DFT results

CaTiO3 (P4mm)
functional: DFT (PBE)
cell volume per atom: 12.7 A^3/atom
experiment: CaTiO3 (Pnma): volume = 11.18 Å³/atom (298 K, diffraction)

orthorhombic K2AgNbS4 (Fddd, no. 70)
functional: DFT (r2SCAN)
cell volume per atom: 27.9 A^3/atom
experiment: volume = 27.62 Å³/atom (diffraction)

cubic Li2MgSn (Fm-3m, no. 225)
functional: DFT (PBE)
cell volume per atom: 18.6 A^3/atom

trigonal ordered SnS1.25Se0.75 (P3m1, no. 156), -4.5% (0001) biaxial strain
functional: MACE-MPA-0+D3(BJ) (machine-learned potential)
cell volume per atom: 22.1 A^3/atom

orthorhombic Ca2CdGe (Fmmm, no. 69), under uniaxial strain of -1% in the [001] direction
functional: DFT (PBE)
cell volume per atom: 25.7 A^3/atom

trigonal ordered W0.5Mo0.5S1.5Se0.5 (P3m1, no. 156), -0.8% (0001) biaxial strain
functional: PET-OMat-S+D3(BJ) (machine-learned potential)
cell volume per atom: 17.9 A^3/atom

orthorhombic Pd3AlPb2Br2 (Imm2, no. 44), at p = 3 GPa
functional: DFT (LDA)
cell volume per atom: 21.0 A^3/atom

Ta2Nb4AsP5 (Cm), +0.5% uniaxial strain along [001]
functional: PET-MAD-S 1.6 (machine-learned potential)
cell volume per atom: 16.2 A^3/atom

Hf2ZrAl (Pmm2), +1.6% biaxial strain in the (010) plane
functional: DFT (PBEsol)
cell volume per atom: 20.7 A^3/atom

tetragonal NiCu2Zn (P4/mmm, no. 123)
functional: AM05
cell volume per atom: 11.4 A^3/atom
experiment: volume = 12.01 Å³/atom (diffraction)

trigonal ordered MgS0.5Se0.375Te0.125 (P3m1, no. 156), +0.75% (0001) biaxial strain
functional: DFT (r2SCAN)
cell volume per atom: 25.4 A^3/atom

monoclinic tellurium (C2/m, no. 12)
functional: DFT (r2SCAN)
cell volume per atom: 32.7 A^3/atom
experiment: Te (P3121): volume = 33.94 Å³/atom (diffraction)

monoclinic V5P4Br4 (Cm, no. 8), -1% (001) biaxial strain
functional: MACE-MPA-0 (machine-learned potential)
cell volume per atom: 19.6 A^3/atom

chalcopyrite copper indium telluride
functional: MACE-MPA-0 (machine-learned potential)
cell volume per atom: 31.3 A^3/atom
experiment: volume = 29.33 Å³/atom (diffraction)

tetragonal bismuth sodium titanate (P4mm, no. 99), at p = 2 GPa
functional: SevenNet-0 (machine-learned potential)
remark: doubtful: it relaxed to a cell whose proportions differ from the given one's by over 8%
cell volume per atom: 12.7 A^3/atom

rhombohedral PbZnSeTe (R3m, no. 160)
functional: PET-OMat-S (machine-learned potential)
cell volume per atom: 29.3 A^3/atom

trigonal K2In2Fe2O7 (P-31m, no. 162)
functional: PBE+U
cell volume per atom: 14.4 A^3/atom

orthorhombic TiMo2WTe8 (Pmm2, no. 25), +1.5% (010) biaxial strain
functional: rev-vdW-DF2
cell volume per atom: 26.0 A^3/atom

monoclinic ordered Ge0.625Si0.375 (Cm, no. 8), +1% (001) biaxial strain
functional: GFN1-xTB (tight binding)
cell volume per atom: 23.7 A^3/atom

trigonal ordered Mg0.5Zn0.5S0.5Se0.5 (P3m1, no. 156), -1% (0001) biaxial strain
functional: MACE-MPA-0 (machine-learned potential)
cell volume per atom: 23.3 A^3/atom

ZrCoH3 (Cmcm), -1.5% biaxial strain in the (001) plane
functional: DFT (PBE)
cell volume per atom: 7.8 A^3/atom

ZrO2 (Pca21)
functional: PET-MAD-S 1.6 (machine-learned potential)
cell volume per atom: 11.4 A^3/atom
experiment: volume = 11.28 Å³/atom (diffraction)

trigonal GaAl2N3 (P3m1, no. 156), -0.5% (0001) biaxial strain
functional: DFT (PBEsol)
cell volume per atom: 10.7 A^3/atom

tetragonal Ta4VC5 (I4/mmm, no. 139), under uniaxial strain of +2% in the [100] direction
functional: PET-OMAD-S (machine-learned potential)
cell volume per atom: 10.7 A^3/atom